Formula	Space group	Functional	Cell volume per atom [Å^3/atom]	experiment
LiTiSi2O6	C2/c	r2SCAN meta-GGA	11	-
In7La24SbO48	Cm	r²SCANh	16	-
Cu3Zr3O	Fd-3m	r2SCAN meta-GGA	15	-
InHg2Sb5	Cm	r²SCAN+rVV10	29	-
Pd7ZrAs2	I4/mmm	r2SCAN meta-GGA	17	-
In16Zn7AgO32	P-43m	r²SCANh	13	-
Na3GeTaSi3O12	Ia-3	HSE06 hybrid DFT	11	-
Sn3Mg2O8	P63mc	r2SCAN meta-GGA	12	-
InCu8Sr7O16	I-4m2	r²SCAN+U	13	-
spinel Cr2CuS4	-	r2SCAN meta-GGA	17	volume = 16.91 Å³/atom (diffraction)
GeSi2S6	I-42d	r²SCAN+rVV10	22	-
ZrHf2Sb	I-4	r2SCAN meta-GGA	23	-
ZnBeSi2As4	I-4	r2SCAN meta-GGA	20	-
Mo2As3	C2/m	r2SCAN meta-GGA	17	-
Rb2HgSe2	Ibam	r²SCAN+rVV10	35	-
Mo3S4	R-3	r2SCAN meta-GGA	19	volume = 18.99 Å³/atom (diffraction)